Task: estimate the HSE06 result for CdHg2Zn2Se5 (I-4m2).
Answer: calculated VBM–CBM gap 0.92 eV

Q: What does HSE12s give for Au8In (C2/m)?
A: The calculated VBM–CBM gap is 0.00 eV.

Task: estimate the r2SCAN+rVV10 result for the (100) surface plane of NaIO3 (Pnma) (12.8 Å thick film).
Answer: calculated VBM–CBM gap 3.98 eV

Q: What does rMS-RPBEl give for Ti2Pt2InBi (I-42d)?
A: The calculated VBM–CBM gap is 0.85 eV.

Measurements on bulk Pt3In (Cu3Au type, Pm-3m) find a band gap of 0 eV (a metal, no gap).
Q: What does r2SCAN+rVV10 give for the (0001) surface plane of Pt3In (P63/mmc) (6.9 Å thick film)?
A: The calculated VBM–CBM gap is 0.00 eV.

Task: estimate the r2SCAN result for YPdBC (P4/nmm).
Answer: calculated VBM–CBM gap 0.00 eV

Task: estimate the DD-r2SCANH result for SrMg2O3 (Immm).
Answer: calculated VBM–CBM gap 6.43 eV

Q: What does HISS give for the (001) surface plane of La4RhIn (C2/c) (11.2 Å thick film)?
A: The calculated VBM–CBM gap is 0.00 eV.

Task: estimate the DD-PBE0 result for AcLaTl2Te4 (P2/m).
Answer: calculated VBM–CBM gap 1.72 eV

Task: estimate the HISS result for a (100) film of Ti7Nb3 (approximately 13 Å thick, indexed in the unit cell of the ordered structure).
Answer: calculated VBM–CBM gap 0.00 eV

Task: estimate the r2SCAN+rVV10+SOC result for the (110) surface of Ta4Rh5In (P4/mmm) (4.1 Å film).
Answer: calculated VBM–CBM gap 0.00 eV

Task: estimate the r2SCAN result for the (110) surface plane of Y2IrNi (Fm-3m) (9.5 Å thick film).
Answer: calculated VBM–CBM gap 0.00 eV

Task: estimate the HSE06 result for the (100) surface of Sr2CuOsO6 (I4/m) (8.0 Å film).
Answer: calculated VBM–CBM gap 0.29 eV

Q: What does HSEsol give for the (100) surface plane of CaYIr2Ga (Imm2) (10.1 Å thick film)?
A: The calculated VBM–CBM gap is 0.00 eV.

Task: estimate the HSE06 result for the (10-10) surface plane of Mg4NiAu2 (R-3m) (6.4 Å thick film).
Answer: calculated VBM–CBM gap 0.00 eV

Task: estimate the LAK result for ordered LiHf0.75Ti0.25RhPb (P-43m).
Answer: calculated VBM–CBM gap 1.20 eV

Q: What does HSE06 give for a (0001) film of MgAg3In3 (approximately 11 Å thick, indexed in the unit cell of the ordered structure)?
A: The calculated VBM–CBM gap is 0.00 eV.

Task: estimate the HISS result for CdZn2STe2 (I-4m2).
Answer: calculated VBM–CBM gap 2.08 eV

Task: estimate the LDA result for ordered Sc0.6In0.2Ga0.2N (Imm2).
Answer: calculated VBM–CBM gap 0.86 eV

In the lab, bulk YNbO4 (monoclinic fergusonite, C2/c) shows a band gap of 4.55 eV (powder, UV-vis diffuse reflectance).
Task: estimate the SCAN+rVV10 result for the (001) surface plane of tetragonal YNbO4 (I41/a) (13.6 Å thick film).
Answer: calculated VBM–CBM gap 4.24 eV

Q: What does HSEsol give for the (001) surface of UTcC2 (Pnma) (5.5 Å film)?
A: The calculated VBM–CBM gap is 0.00 eV.

Q: What does HSE06 give for Sr3PdAl3Ge2 (P-62m)?
A: The calculated VBM–CBM gap is 0.00 eV.

Task: estimate the HSE12 result for YAsS4 (P-1).
Answer: calculated VBM–CBM gap 2.92 eV

Q: What does HSE06 give for a (100) film of RuB2 (approximately 10 Å thick, with Ir on the outermost Ru sites)?
A: The calculated VBM–CBM gap is 0.00 eV.

Task: estimate the HSE03 result for Sr6RhSb2 (P-62m).
Answer: calculated VBM–CBM gap 0.00 eV

Q: What does vdW-DF2 give for Ni6Cu5Al (Immm)?
A: The calculated VBM–CBM gap is 0.00 eV.

Q: What does HSE06 give for the (11-20) surface plane of MoGeO2 (R-3m) (4.2 Å thick film)?
A: The calculated VBM–CBM gap is 0.00 eV.

Task: estimate the HSE06 result for the (10-10) surface of CmCl3 (P63/m) (6.4 Å film).
Answer: calculated VBM–CBM gap 5.50 eV

Task: estimate the HISS+SOC result for the (001) surface plane of Ta2MoGe2Si4 (C2) (13.2 Å thick film).
Answer: calculated VBM–CBM gap 0.00 eV

Q: What does HSE06 give for the (100) surface plane of Sr2MgBi2 (Cmc21) (4.9 Å thick film)?
A: The calculated VBM–CBM gap is 0.83 eV.

Task: estimate the PBEsol result for ordered Rb0.5Cs0.5Au2P (F222).
Answer: calculated VBM–CBM gap 0.91 eV

Task: estimate the PBEsol+DMFT result for a (101) film of Pt4Au (about 10 Å thick ({531} on the underlying cubic axes), with Pd for the outermost Pt).
Answer: calculated VBM–CBM gap 0.00 eV